At the PBEsol level, iron diboride (P6/mmm) shows an a-axis lattice constant of 3.033 Å, a length of lattice vector c of 2.656 Å, a mass per unit volume of 6.077 g/cm^3, an average nearest-neighbor distance of 1.900 Å, a minimum distance from B to its nearest neighbors of 1.751 Å and a distance from B to its farthest first-shell neighbor of 1.751 Å. Measurements on it find a = 3.045, c = 3.035 Å (diffraction).
At the PBE level, zinc-blende CdTe (F-43m) shows an a-axis lattice constant of 6.621 Å, a mass per unit volume of 5.492 g/cm^3 and an average nearest-neighbor distance of 2.867 Å. In the lab, it shows a = 6.48 Å (zincblende, 300 K) and a density of 5.9 g/cm³ (298 K).
According to PBEsol, Zr2LaKO6 (Amm2) has an a-axis lattice constant of 8.288 Å, a cell length b of 5.778 Å, a length of lattice vector c of 5.818 Å, a mass per unit volume of 5.441 g/cm^3 and an average nearest-neighbor distance of 2.177 Å.
At the r2SCAN level, TiZrBa2O6 (Fm-3m) shows an a-axis lattice constant of 8.196 Å, a mass per unit volume of 6.151 g/cm^3, an average nearest-neighbor distance of 2.183 Å, a minimum distance from Zr to its nearest neighbors of 2.108 Å and a distance from Zr to its farthest first-shell neighbor of 2.108 Å.